Simulation summary

PET-OMat (a learned potential that was trained on PBE), at its own relaxed structure and not DFT's run on thorium oxide ThO2 (space group Fm-3m) finished: E_f = -3.90 eV per atom [measured: formation enthalpy -293 kcal/mol (fluorite, 298 K)]
BLYP run on alpha-La2S3 finished: E_f = -2.28 eV per atom [measured: formation enthalpy -1184 kJ/mol, or -2.454 eV per atom]